Computed values

cooperite (PtS) by RPBE → lattice constant a 3.567 Å, lattice constant c 6.128 Å; vs observed: a = 3.47, c = 6.1 Å (cooperite)
half-Heusler ZrCoSb [F-43m] by rev-vdW-DF2 → bulk modulus 141 GPa; vs observed: bulk modulus 135 GPa
CeB4 [P4/mbm] by PET-OMat (a learned potential that was trained on PBE), at its own relaxed structure and not DFT's → formation energy -0.6 eV/atom
rhombohedral B4C by SCAN → lattice constant a 5.620 Å, lattice constant c 12.048 Å; vs observed: a = 5.6, c = 12.12 Å
demicheleite-(Cl) (BiSCl) [Pnma] by vdW-DF2 → volume 29 Å³/atom; vs observed: volume 25.33 Å³/atom (diffraction)
VMoO5 [P4/n], at the r2SCAN+U+rVV10 geometry by HISS → calculated band gap 4.3 eV; vs observed: optical gap 0.9 eV (direct allowed plot, lower of two edges, photoacoustic spectroscopy)
KSi2P3 [C2/c] by PBE0 → lattice constant a 10.163 Å, lattice constant b 10.163 Å, lattice constant c 21.225 Å, cell angle β 96.88 degrees
vaesite (NiS2) by r2SCAN-L → lattice constant a 5.696 Å; vs observed: a = 5.67 Å (pyrite type)